Formula & Space group & System & Theory & Remark & Result & measured \\
\hline
Zr$_5$Sn$_3$(10$\bar{1}$2) surface & P6$_3$/mcm & - & r²SCAN+rVV10 & - & surface energy 1.77 J/m2 & - \\
TaMo$_5$ & C2/m & - & r2SCAN & - & density 11.45 g/cm³; energy above competing phases 2 meV/atom; cohesive energy 6.11 eV/atom; states at Fermi level 0.48 per eV per atom & - \\
Zr$_3$Zn$_3$C & Fd$\bar{3}$m & - & r2SCAN & - & shear modulus 84 GPa; Young's modulus 208 GPa & - \\
Hf(CN$_2$)$_2$ & Pbcn & point defect Ni$_{Hf}$ & r²SCAN, against HSE06's band edges & - & defect's donor level, below the conduction-band bottom 3.54 eV; defect's acceptor level, above the valence-band top 0.89 eV; defect's deepest level, from the nearer band edge 1.25 eV; peak of the defect's emission 1.75 eV; defect's classical barrier to capture 0.90 eV & - \\
MgNiSiO4 & Imma & (001) surface & r²SCAN+U & may be polar & surface energy 2.40 J/m2 & - \\
D022 VAl$_3$ & I4/mmm & - & r2SCAN & - & formation energy -0.34 eV/atom & formation enthalpy -111 kJ/mol, or -0.288 eV per atom (at 298 K, by calorimetry) \\
Ra$_2$HoAsO$_6$ & Fm$\bar{3}$m & - & r2SCAN & - & formation energy -2.76 eV/atom & - \\
TaW3B4 & Pmm2 & - & r2SCAN & - & net magnetic moment 0.00 μB/atom & - \\
Ni7PtSi8 & P-1 & dilute Pb solute & r2SCAN & - & heat of solution of Pb 1.90 eV; heat of solution of Pb at saturation 1.90 eV; change of volume by one atom of Pb 11.8 Å³ & - \\
thortveitite-type Y$_2$Si$_2$O$_7$ & - & - & r²SCAN, with the LDA for the positron & - & positron lifetime in the perfect crystal 186 ps & - \\
trigonal SbSiTe3 & P-31m & - & the study of doping limits (r²SCAN+rVV10, against HSE06's band edges) & - & n-type doping limit below the conduction-band bottom 0.35 eV; p-type doping limit above the valence-band top -0.54 eV & - \\
Ni$_6$SiB$_2$ & Immm & point defect O$_{i}$ & r2SCAN & - & binding energy of one added O atom -0.54 eV; volume that one added O atom takes up 9.8 Å³; change of the cell's net moment with one O atom added 0.00 μB & - \\
ScRhAl$_5$(001) surface & P4/mmm & - & r2SCAN & - & surface energy 1.46 J/m2 & - \\
stannite Cu2ZnSiTe4 & I-42m & neutral Te vacancy & HSE06 & - & change of the net moment by a vacancy 0.00 μB & - \\
Cd$_7$P$_{10}$ & Fdd2 & - & HSE06 & - & complexity factor of the holes in HSE06 1.3; hole mass in HSE06, in the lightest direction 0.55 mₑ; hole mass in HSE06, in the heaviest direction 0.94 mₑ; least vertical distance from the holes' band to the next, near its edge, in HSE06 0.17 eV; assured complexity factor of the holes in HSE06 0.8; assured density-of-states mass of the holes in HSE06 0.50 mₑ & - \\
Ca2HfO4 & Pbam & ion: Li, by: interstitial, directions: 1 & HSE06 (on a learned potential's structures, which DFT didn't relax again where its forces were small, with any size correction from that potential's own relaxations, and in HSE06's lattice) & - & migration barrier for interstitial Li along the easiest path, by HSE06 1.076 eV & - \\